First-principles data

According to HSE, Ca6La3SrBa2 [I4mm] (+3% (110) biaxial strain) has a V/N of 48.6 Å^3/atom.

At the HSE level, AlCu2 [P-3m1] shows a V/N of 12.7 Å^3/atom.

As measured, unstrained Ga2S3 (Cc) has a volume of 21.34 Å³/atom (294 K, diffraction). At the GGA-PBEsol level, hexagonal Ga2S3 [P61] (-1% biaxial strain in the (0001) plane) shows a V/N of 21.0 Å^3/atom.

According to TM, LuAu2Si2 [I4/mmm] has a V/N of 17.5 Å^3/atom.

At the HSE level, chalcopyrite magnesium silicon nitride shows a V/N of 10.5 Å^3/atom.

At the GGA-PBEsol level, Mg4ZnS2Se3 [Imm2] shows a V/N of 23.9 Å^3/atom.

According to r²SCAN, FeB-type zirconium monogermanide has a V/N of 18.8 Å^3/atom.

According to MS0, SnSr3Li4GeN6 [Cm] has a V/N of 13.6 Å^3/atom.

According to r²SCAN, Ga4Te3Se3 [P1] (at 4 GPa) has a V/N of 26.1 Å^3/atom.

At the HSE level, Au3HgTa4Zr4 [I4mm] shows a V/N of 19.4 Å^3/atom.

According to SCAN+rVV10, Ti3TaSi8 [C222] has a V/N of 14.0 Å^3/atom.

According to HSE, Mg2BaPAs [P3m1] has a V/N of 25.9 Å^3/atom.

According to vdW-DF3-opt2, IGZO [R3m] (-1% (0001) biaxial strain) has a V/N of 11.7 Å^3/atom.

At the GGA-PBEsol level, Co2CaSi2 [I4/mmm] shows a V/N of 14.5 Å^3/atom.

According to LAK, HfMo2C3 [P-3m1] has a V/N of 11.2 Å^3/atom.

According to GGA-PBEsol, Ga2LaCaSi2 [P-3m1] has a V/N of 21.4 Å^3/atom.

According to DFT-LDA, Al2YSr [Amm2] has a V/N of 25.8 Å^3/atom.

At the TM level, InScS2 [R-3m] shows a V/N of 22.0 Å^3/atom.

At the rev-vdW-DF2 level, SrTl2O2 [R-3m] shows a V/N of 21.0 Å^3/atom.

According to HSE, CdScLaMg [F-43m] (under uniaxial strain of +2% in the [100] direction) has a V/N of 27.1 Å^3/atom.

At the HISS level, Al2RhIr [Fm-3m] shows a V/N of 13.0 Å^3/atom.

At the rMS-RPBEl level, SiGe7 [P-4m2] shows a V/N of 22.7 Å^3/atom.

At the GGA-PBEsol level, SnMgCuAgTe4 [I-4] (under uniaxial strain of +2% in the [001] direction) shows a V/N of 31.1 Å^3/atom.

According to rVV10, Mo2TiReTe8 [Pmm2] has a V/N of 26.8 Å^3/atom.